| compound | space group | case | theory | mean atomic volume [Å3/atom] | expt. |
|---|---|---|---|---|---|
| PtTaSe$_4$ | C2/m, No. 12 | - | rev-vdW-DF2 | 22.5 | - |
| KU2Te6 | Immm | - | LDA | 31.1 | - |
| Sc$_4$Pt$_3$Zn | P4/mmm, No. 123 | - | optB88-vdW | 17.9 | - |
| luzonite Cu$_3$AsS$_4$ | - | +1.2% biaxial strain in the (100) plane | PBEsol | 18.0 | unstrained Cu3AsS4 (Pmn21): volume = 18.37 Å³/atom (diffraction) |